Compound; Space group; System; Functional; Remark; Result; experiment
SiPS; Pnna; -; HSE06+D3; -; cell volume per atom 20 Å3/atom; -
cubic TiNH; F-43m, cubic; (110) surface; r²SCAN+rVV10; -; surface energy σ 1.1 J m-2; -
hexagonal Ta2CsSe4; P-6m2, hexagonal; -; DFT-PBE; -; magnetization M 0.0 μB per atom; -
zinc defect in Al2Ga34N36; -; -; HSE06 with charge correction, and PBE+U band edges corrected to HSE06; -; photoluminescence energy 2.55 eV; -
Li2BaSrSb2; Pmn21; -; r²SCAN+rVV10; -; cell volume per atom 29 Å3/atom; -
orthorhombic NaN3; Cmce, orthorhombic; -; r²SCAN+rVV10; -; magnetization M 0.0 μB per atom; -
Sn in Ge(001) (strain −4%, Δμ_Cl = −0.2 eV); -; -; DFT-r2SCAN; -; "surface-clearing potential -0.785 eV; avg. surface stress 0.237 N/m; absolute chemical potential offset from the nearest phase boundary 0.54 eV; energy of the segregated relative to the unsegregated state -0.377 eV"; -
cubic Laves phase Ru2La; -; -; DFT-r2SCAN; the magnetic order is undecided; magnetization M 0.1 μB per atom; -
Nd2NiPbSb; Pmm2; -; DFT-PBE; -; E_f -0.7 eV per atom; -
triclinic RuSb2Te; P-1, triclinic; -; r²SCAN+rVV10; -; calculated bandgap energy 0.3 eV; RuSb2Te (skutterudite, Im-3): band gap 1.2 eV
bcc W; -; -; DFT-PBE; -; cell volume per atom 16 Å3/atom; volume 15.85 Å³/atom (298 K, diffraction)
monoclinic NiY2Si2; C2/m, monoclinic; -; DFT-r2SCAN; the magnetic order is undecided; "maximum atomic magnetic moment μ_max 0.18 μ_B; spontaneous magnetization 0.08 T; absolute spin polarisation at the Fermi level 35 %; E(lowest non-FM order) − E(FM) 3 meV per magnetic atom"; -
orthorhombic CH2O2; Pna2_1, orthorhombic; -; DD-r²SCANH; -; calculated bandgap energy 10.4 eV; -
orthorhombic TlSbF8; Cmmm, orthorhombic; -; DFT-HSE06; -; calculated bandgap energy 5.0 eV; -
orthorhombic YLaS3; Pnma, orthorhombic; -; r²SCAN+rVV10; -; magnetization M 0.0 μB per atom; -
orthorhombic MgNaH3; Pnma, orthorhombic; -; DFT-r2SCAN; -; E_f -0.3 eV per atom; formation enthalpy -145 kJ/mol, or -0.301 eV per atom (from hydrogen's equilibrium pressures)
SrCuSb; P63/mmc; (0001) surface; DFT-r2SCAN; -; surface energy σ 0.9 J m-2; -
HfCd; P4/nmm; -; DFT-r2SCAN; -; E_f -0.1 eV per atom; -
cubic ordered Cs0.5Na0.5MgH3; Fm-3m, cubic; -; DFT-HSE06; -; calculated bandgap energy 3.3 eV; -
Na3ErCl6; P21/c; -; r²SCAN+rVV10; -; E_f -2.4 eV per atom; -
rhombohedral Pd2Zr2P3; R-3m, rhombohedral; -; DFT-r2SCAN; -; magnetization M 0.0 μB per atom; -
rhombohedral Cu5TeCl3; R3m, rhombohedral; -; r²SCAN+rVV10; -; magnetization M 0.0 μB per atom; -
orthorhombic NiCuBa2N2; Pmmm, orthorhombic; -; DFT-r2SCAN; -; cell volume per atom 19 Å3/atom; -
cubic NiTiSb; F-43m, cubic; -; r²SCAN+rVV10; -; magnetization M 0.0 μB per atom; -